First-principles data

Crystal & Symmetry & Case & Theory & Remark & Result & measured \\
\hline
rutile tungsten(IV) oxide & - & - & DFT (PBEsol) & - & cell volume per atom 11.0 Å³/atom & WO2 (P21/c): volume = 11.09 Å³/atom (diffraction) \\
Pt$_5$Si$_6$ & C2/c, monoclinic & external pressure of 6 GPa & TPSS & - & N(E) within ~0.4 eV of E$_F$ 0.317 states/eV per atom & - \\
Al$_6$Co$_2$NiRu$_3$ & Cmmm, orthorhombic & - & PET-OMat-S (machine-learned potential) & - & bulk elastic modulus 177 GPa & - \\
Co$_3$Ge$_2$SiTi$_3$ & P-62m, hexagonal & +1% equibiaxial strain in (0001) & DFT-LDA & - & DOS spin polarization near E$_F$ 8.72 %; maximum local spin moment 0.303 μ_B & - \\
antiperovskite CCo$_3$Mg & - & - & DFT (PBEsol) & - & mass density 6.827 g/cm^3; mean distance to the closest neighbouring atom 2.019 Å; unit cell dimension a 3.729 Å; average distance from the Co site to its 2 nearest neighbors 1.864 Å & a = 3.802 Å (powder X-ray diffraction) \\
Pd2Ni5Au3B2 & F-43m & - & DFT (PBE) & - & cell volume per atom 12.7 Å³/atom & - \\
AlIn$_2$S$_2$Te$_2$ & P3m1, trigonal & external pressure of 3 GPa & PBE+D3(BJ) & - & unit cell dimension a 4.129 Å; mass density 5.292 g/cm^3; mean distance to the closest neighbouring atom 2.587 Å; shortest Te–neighbor distance in the first coordination shell 2.700 Å; distance from Te to its farthest first-shell neighbor 2.960 Å; ΔV/V$_0$ -5.304 % & - \\
GaCl$_3$ (gallium chloride) & - & ultrathin sheet, fixed ScCl$_3$ cell & HSE06 hybrid DFT & - & valence band maximum below the vacuum level 9.12 eV & - \\
hcp rhenium & - & uniaxially strained by -0.8% along [1-100] & EAM (force field) & without LO-TO splitting & ω$_{max}$(Γ) 249 1/cm & - \\
GeN$_4$Si$_2$ & Pm, monoclinic & +1% equibiaxial strain in (001) & HSE06@PBE & - & calculated lowest direct band-gap energy E$_{dir}$ 4.971 eV & - \\
Ag$_3$Co & Pmm2, orthorhombic & - & PET-OMat-S (machine-learned potential) & - & modulus of rigidity (Hill average) 32.94 GPa; isotropic Young's modulus in the Voigt–Reuss–Hill (VRH) scheme 89.10 GPa; Hill-averaged Poisson ratio 0.352; polycrystalline longitudinal elastic wave velocity v$_l$ 3.846 km/s; polycrystalline shear wave velocity 1.836 km/s; elastic Debye temperature θ$_D$ 242.7 K & - \\
wurtzite aluminium antimonide & P6$_3$mc, hexagonal & +1.6% equibiaxial strain in (0001) & CHGNet 0.3.0 (machine-learned potential) & - & E(ε) − E(0) 3.263 meV/atom; direction-averaged in-plane stress σ$_{ip}$ (positive for tension) 0.919 GPa & - \\
HfPtS$_4$ & P2/m, monoclinic & - & rev-vdW-DF2 & - & calculated lowest direct band-gap energy E$_{dir}$ 0.915 eV & - \\
CuCl2 & Pnnm & -2% biaxial strain in the (010) plane & DFT-LDA & - & net magnetic moment μ 0.00 Bohr magnetons per atom & - \\
CaCdSb & P-62m, hexagonal & - & DFT-LDA & - & N(E) within ~0.2 eV of E$_F$ 0.508 states/eV per atom & - \\
OS$_3$Zn$_4$ & Cm, monoclinic & - & HSE06@PBE & - & calculated lowest direct band-gap energy E$_{dir}$ 1.877 eV & - \\
AsClNi$_2$ & P4mm, tetragonal & fixed Cu$_2$AsCl cell & rev-vdW-DF2 & - & N(E) within ~0.2 eV of E$_F$ 0.979 states/eV per atom; mean carrier speed at the Fermi energy 1.897 10⁵ m/s & - \\
CaCdF4 & R-3m & +2.25% biaxial strain in the (10-10) plane, other dimensions held & HSE06@PBE & - & calculated lowest direct band-gap energy E$_{dir}$ 6.401 eV & - \\
TiWAlC & P-3m1 & - & DFT (PBE) & - & cell volume per atom 13.5 Å³/atom & - \\
S$_4$SiTi & P2, monoclinic & - & r2SCAN meta-GGA & - & electron effective mass 1.04 m₀ & - \\
Al2PSb & P-4m2 & on the lattice of Al2AsSb & MACE-MPA-0 (machine-learned potential) & - & bulk elastic modulus 49 GPa & - \\
AsGaInN & P3m1, trigonal & - & PET-OMAD-S (machine-learned potential) & - & cell volume per atom 18.9 Å³/atom & - \\
Ga$_2$In$_2$SeTe$_3$ & Pmm2, orthorhombic & - & DFT (PBEsol) & - & unit cell dimension a 4.151 Å; b lattice parameter 5.959 Å; lattice parameter c 8.359 Å; mass density 6.673 g/cm^3; mean distance to the closest neighbouring atom 2.881 Å; shortest Ga–neighbor distance in the first coordination shell 2.801 Å & - \\
Al$_2$InN$_5$Sc$_2$ & I4/mmm, tetragonal & uniaxially strained by +1% along [001] & DFT (PBEsol) & - & cell volume per atom 10.6 Å³/atom & - \\
InCu3O2 & R-3m & -1.6% biaxial strain in the (0001) plane & PET-OMAD-S (machine-learned potential) & - & E(ε) − E(0) 1.477 meV/atom; direction-averaged in-plane stress σ$_{ip}$ (positive for tension) -1.009 GPa & - \\
4H-zinc monosulfide & - & - & DFT (PBEsol) & - & lowest zone-centre optic mode frequency (negative when imaginary) 55.42 1/cm; average high-frequency dielectric constant 6.029; long-wavelength refractive index n$_∞$ averaged over polarisation directions 2.455; Δn (n$_e$ − n$_o$) 0.012 & ZnS (phase not stated): electronic permittivity = 5.1 (from n squared), refractive index = 2.36 (at 600 nm); ZnS (wurtzite, P63mc): size of the birefringence = 0.02 \\
MgMnSeTe & Pm, monoclinic & - & DFT (PBEsol) & - & cell volume per atom 21.9 Å³/atom & - \\
In$_2$Ir$_3$LiMg$_2$ & P-4m2, tetragonal & - & DFT (PBE) & - & cell volume per atom 16.3 Å³/atom & - \\
fluorite-type CoSi2 & Fm-3m & - & vdW-DF2 & - & N(E) within ~0.2 eV of E$_F$ 0.401 states/eV per atom; mean carrier speed at the Fermi energy 6.755 10⁵ m/s & - \\
O$_5$SnW & Pmc2$_1$, orthorhombic & uniaxially strained by +2% along [001] & DFT (PBEsol) & doubtful: two programs disagree under PBEsol & orientationally averaged effective hole mass (harmonic average) 4.669 m₀ & - \\
Co$_{10}$LaY & Pmmm, orthorhombic & - & DFT (PBE) & - & calculated E$_g$ sampled on the k-grid (possibly larger than the full-zone gap, set to 0 when less than 0.1 eV) 0.00 eV & - \\
ilmenite-type zinc tin trioxide & R-3, rhombohedral & +1% equibiaxial strain in (10-10) & DFT (PBEsol) & - & cell volume per atom 11.6 Å³/atom & - \\